r2SCAN+U gives Ce2O(PO4)2 (Cmce) a total magnetic moment per atom of 0.0 μB/atom.

DFT-r2SCAN gives Ta12Nb3In3N7 (P-31m) a total magnetic moment per atom of 0.0 μB/atom.

HSEsol gives scandium aluminate (ScAlO3) (R3c) a total magnetic moment per atom of 0.0 μB/atom.

DFT-HSE06 predicts that Hf3SiO8 (I-42m) has a total magnetic moment per atom of 0.0 μB/atom.

r2SCAN+rVV10 gives Li3BiMg2O6 (C2/m) a total magnetic moment per atom of 0.0 μB/atom.

DFT-r2SCAN gives zirconium pyroarsenate (ZrAs2O7) (P-1) a total magnetic moment per atom of 0.0 μB/atom.

DFT-HSE06 gives CaLa5Si12ON21 (Cm) a total magnetic moment per atom of 0.0 μB/atom.

DFT-r2SCAN gives Mn8Co13Sb8 (F-43m) a total magnetic moment per atom of 1.4 μB/atom.

DFT-r2SCAN gives ordered In0.5Ga0.5O (R-3m) a total magnetic moment per atom of 0.0 μB/atom.

DFT-r2SCAN gives Hf3GaC2 (R-3m) a total magnetic moment per atom of 0.0 μB/atom.

DFT-r2SCAN predicts that KTl7U2O10 (Pm) has a total magnetic moment per atom of 0.0 μB/atom.

DFT-r2SCAN gives ordered Cs0.5Rb0.5Zn4SbTe3O16 (P2) a total magnetic moment per atom of 0.0 μB/atom.

DFT-r2SCAN predicts that AgVF6 (P21/c) has a total magnetic moment per atom of 0.0 μB/atom.

DFT-r2SCAN gives Ba7PbO8 (R3m) a total magnetic moment per atom of 0.0 μB/atom.

DFT-r2SCAN gives Ba2Zr2O5 (P4/mmm) a total magnetic moment per atom of 0.0 μB/atom.

DFT-r2SCAN predicts that SrCuIn (Pnma) has a total magnetic moment per atom of 0.0 μB/atom.

DFT (LDA) predicts that CuAuAl (I4mm) has a total magnetic moment per atom of 0.0 μB/atom.

DFT-HSE06 gives CaScAl3O7 (P21/c) a total magnetic moment per atom of 0.0 μB/atom.

As measured, FePt (P4/mmm) has a net moment of 1.7 μB/atom. DFT-r2SCAN predicts that iron platinum (FePt) (Pmma) has a total magnetic moment per atom of 1.8 μB/atom.

r2SCAN+rVV10 predicts that YGaTe (P-3m1) has a total magnetic moment per atom of 0.0 μB/atom.

HSEsol gives Pb2PtHfSn2O12 (P2/c) a total magnetic moment per atom of 0.0 μB/atom.

DFT-r2SCAN gives Li3InN2 (Ia-3) a total magnetic moment per atom of 0.0 μB/atom.

DFT-r2SCAN predicts that Mn9Al (R-3m) has a total magnetic moment per atom of 0.4 μB/atom.

DFT-r2SCAN predicts that La2LuAlSi2O10 (P-1) has a total magnetic moment per atom of 0.0 μB/atom.